{"compound": "Ru-Ir-Ni-Al compound RuIr₂NiAl₄", "space_group": "Pmmm", "method": "r²SCAN", "bulk modulus [GPa]": 224}
{"compound": "manganese cobalt phosphide MnCoP", "space_group": "Pnma", "method": "MACE-MPA-0 (machine-learned potential)", "volume [Å³ per atom]": 11, "experiment": "volume 11.64 Å³/atom (diffraction)"}